## trigonal HfMo3N4 [P-3m1], (0001)-plane biaxial strain: -1.5%
GGA-PBE results
atomic volume: 10.3 Å³ per atom

## tetragonal Fe2Co2PtNi [P4mm]
GGA-PBE results
atomic volume: 12.1 Å³ per atom

## tetragonal Rb6BiAs [P4/mmm], pressurized to 4.5 GPa
PBE+D3 results
atomic volume: 33.3 Å³ per atom

## orthorhombic Be2Zn3SeTe4 [Imm2]
revPBE+D3 results
atomic volume: 24.5 Å³ per atom

## Ga [Cmce], -1% uniaxial strain along [010]
PET-OMat-S (machine-learned potential) results
atomic volume: 20.2 Å³ per atom
experimental value: unstrained Ga (Cmce): volume = 19.47 Å³/atom (diffraction)

## delta′-NbN [P63/mmc], -0.5% biaxial strain in the (0001) plane
PET-OMat-S (machine-learned potential) results
atomic volume: 10.9 Å³ per atom
experimental value: unstrained NbN (P63/mmc): volume = 10.55 Å³/atom (diffraction)

## Mo4Se3Te5 [Pm], +3% uniaxial strain along [010]
rVV10 results
atomic volume: 24.9 Å³ per atom

## rhombohedral NiPtF6 [R-3], (0001)-plane biaxial strain: +0.75%
PET-OMat-S (machine-learned potential) results
atomic volume: 12.9 Å³ per atom
experimental value: unstrained NiPtF6 (R-3): volume = 12.00 Å³/atom (diffraction)

## monoclinic ordered GeS0.25Se1.75 [C2], (010)-plane biaxial strain: +1%
PBE+D3(BJ) results
remark: doubtful: it relaxed to a cell whose proportions differ from the given one's by over 8%
atomic volume: 26.4 Å³ per atom

## trigonal B2NP [P3m1], (11-20)-plane biaxial strain: +1%
GGA-PBE results
atomic volume: 9.0 Å³ per atom

## NiTi2 [Fm-3m]
PET-MAD-S 1.6 (machine-learned potential) results
atomic volume: 16.3 Å³ per atom
experimental value: NiTi2 (Fd-3m): volume = 15.11 Å³/atom (diffraction)

## trigonal HfZr2N3 [P-3m1]
TPSS results
atomic volume: 11.9 Å³ per atom

## tetragonal RuO2 [P42/mnm], (001)-plane biaxial strain: -2.4%
PET-MAD-S 1.6 (machine-learned potential) results
atomic volume: 10.1 Å³ per atom
experimental value: unstrained RuO2 (P42/mnm): volume = 10.45 Å³/atom (diffraction)

## tetragonal CdZn2S3 [I-4m2], (001)-plane biaxial strain: +2%
PET-OMat-S (machine-learned potential) results
atomic volume: 22.4 Å³ per atom

## trigonal W2MoS6 [P3m1], (0001)-plane biaxial strain: +1.5%
PET-MAD-S 1.6+D3(BJ) (machine-learned potential) results
atomic volume: 18.3 Å³ per atom

## hexagonal InScSe3 [P63/mmc]
SevenNet-0 (machine-learned potential) results
atomic volume: 27.4 Å³ per atom

## Bi2TeSe [P3m1]
GFN1-xTB (tight binding) results
atomic volume: 28.6 Å³ per atom

## rhombohedral ordered In0.4Ga0.6As [R3m]
GGA-PBEsol results
atomic volume: 24.9 Å³ per atom

## tetragonal ordered SrZr0.5Ti0.5O3 [P4mm]
AM05+U results
atomic volume: 13.3 Å³ per atom

## orthorhombic LuFe5Al7 [Imm2]
GGA-PBE results
atomic volume: 14.2 Å³ per atom

## cubic SrCaHfAlO6 [F-43m], (001)-plane biaxial strain: -1.5%
GGA-PBE results
atomic volume: 12.1 Å³ per atom

## tetragonal ordered Mg0.25Zn0.75O [I-42m], (001)-plane biaxial strain: -1.5%
GGA-PBE results
atomic volume: 12.2 Å³ per atom

## pyrophanite (MnTiO3), under uniaxial strain of +1% in the [0001] direction
rigid-ion Morse (force field) results
atomic volume: 11.3 Å³ per atom
experimental value: unstrained MnTiO3 (R-3): volume = 10.89 Å³/atom (diffraction)

## cubic Ta7W [Im-3m], (001)-plane biaxial strain: +4.5%
MACE-MPA-0 (machine-learned potential) results
atomic volume: 18.5 Å³ per atom